Compound	Symmetry	System	Theory	Remark	Result	experimental value
W2GaC	P63/mmc	-	r²SCAN	-	atomic volume 13.3 A^3/atom	-
LaAuSe2	Pc	-	MACE-MPA-0+D3(BJ) (machine-learned potential)	-	E_f -1.16 eV/atom	-
Fe6GaGe	P4/mmm, No. 123	under biaxial strain of +3% in the (001) plane	PBEsol	-	atomic volume 11.7 A^3/atom	-
CaLaPd2As2	P-3m1, No. 164	(0001) in-plane biaxial strain of -2.25%, no out-of-plane cell relaxation	BEEF-vdW	-	near-Fermi-level density of states (DOS, window half-width ≈ 0.2 eV) 0.241 states/eV per atom	-
Zr3IrCoNiAl3	P-62m	-	LDA	doubtful: it includes the strain energy of another functional's geometry	E_f -0.75 eV/atom	-
Mg2Ta2O7	C2/m, No. 12	-	SG4	-	atomic volume 13.6 A^3/atom	-
chalcopyrite AgInTe2	-	-	PBEsol	-	E_f -0.22 eV/atom	formation enthalpy = -115 kJ/mol, or -0.298 eV per atom (at 298 K, by electromotive force measurements)
CaNiF5	Immm	-	CAM-B3LYP	-	theoretical energy band gap 6.45 eV	-
ordered Hf0.5Ti0.5IrCoGa	P-4m2, No. 115	lattice parameters set to HfMnIr2Co2Ga2 values	PBEsol+DMFT	-	maximum long-time d-shell magnetic moment in the paramagnetic phase 0.639 Bohr magnetons; largest instantaneous d-shell magnetic moment 1.534 Bohr magnetons; QP mass enhancement 1.993	-
CuInTe2	I-42d	+2% biaxial strain in the (001) plane, other dimensions held	r²SCAN	-	theoretical smallest direct gap 0.282 eV	unstrained CuInTe2 (I-42d): band gap = 0.95 eV
Ge6S3Se2Te	Cm, No. 8	(001) in-plane biaxial strain of +2.4%, no out-of-plane cell relaxation	PBEsol	doubtful	harmonic mean of the directional hole effective masses 0.307 m0	-
Pb2Cd5SeTe6	R3m	on the lattice of Pb2Ge5SeTe6	PBEsol	-	theoretical energy band gap 0.00 eV	-
AgCu2GaS4	Pmn21, No. 31	-1% [001] uniaxial strain	PBEsol+SOC	-	near-Fermi-level density of states (DOS, window half-width ≈ 0.4 eV) 0.667 states/eV per atom	-
Hf4Ni4BiSb3	Fmm2, No. 42	-	rVV10	-	atomic volume 21.8 A^3/atom	-
Hf6AlGaN	F-43m	-	LDA	-	theoretical energy band gap 0.00 eV	-
Pb2NiF6	P-3m1, No. 164	-	PET-OMat-S (machine-learned potential)	-	elastic stiffness constant C11 70.27 GPa; elastic stiffness constant C12 91.61 GPa; elastic stiffness constant C13 67.31 GPa; elastic stiffness constant C33 124.5 GPa; elastic stiffness constant C44 18.76 GPa	-
CaLa2MnO6	R-3, No. 148	-	PBEsol	-	atomic volume 12.8 A^3/atom	-
Co5PdFe2	R3m, No. 160	-	PBEsol	-	atomic volume 11.3 A^3/atom	-
Bi2YInO6	Pc, No. 7	under biaxial strain of +2.4% in the (001) plane	HSE06	-	theoretical smallest direct gap 4.259 eV	-
Pb3SnS4	Cmmm, No. 65	lattice parameters set to Pb3SnSe4 values	r²SCAN	-	ΘD (elastic) 220.3 K	-
Mo3Cr2	P4/mmm, No. 123	-	BLYP	doubtful: it includes the strain energy of another functional's geometry	E_f 0.12 eV/atom	-
Ba3SiAlSn2	Imm2, No. 44	lattice parameters set to Ba3GaAlSn2 values	vdW-DF-cx	-	near-Fermi-level density of states (DOS, window half-width ≈ 0.2 eV) 0.541 states/eV per atom	-
KNiGaF6	P312	spins 120° spiral	PBEsol	-	largest local spin magnetic moment μ_spin 1.667 Bohr magnetons; ΔE with respect to the FM-start solution -1.226 meV per Ni atom	-
Zr3S3Se2Te	P3m1, No. 156	-	r²SCAN+rVV10	-	near-Fermi-level density of states (DOS, window half-width ≈ 0.2 eV) 0.191 states/eV per atom	-
SnCd3SeTe3	Amm2, No. 38	-	HSE06	-	theoretical energy band gap 0.54 eV	-
Pb2Si2CGe3	Cmm2, No. 35	-	PET-OMAD-S (machine-learned potential)	without LO-TO splitting	maximum zone-center phonon frequency (no LO-TO splitting) 834 cm-1	-
HfZr2N	Cmc21, No. 36	under biaxial strain of -1.5% in the (010) plane	PBEsol	-	atomic volume 17.0 A^3/atom	-
MgIn	C2/m	-	vdW-DF-cx	-	near-Fermi-level density of states (DOS, window half-width ≈ 0.2 eV) 0.421 states/eV per atom	-
Sc4AlSiNO8	P21/c, No. 14	-	PBEsol	-	theoretical smallest direct gap 3.650 eV	-
Ni6Ga2Al	C2/m, No. 12	-	HSEsol	-	near-Fermi-level density of states (DOS, window half-width ≈ 0.2 eV) 0.410 states/eV per atom	-
MgPd5Sn	P4/mmm, No. 123	-	HSE06	-	E_f -0.64 eV/atom	-
SiHBr3	P63, No. 173	under an applied pressure of 4 GPa	HSE06+BSE	-	lowest direct exciton binding energy 0.878 eV; energy of the lowest optically active exciton 4.949 eV; refractive index at 589 nm including excitonic effects 2.055	-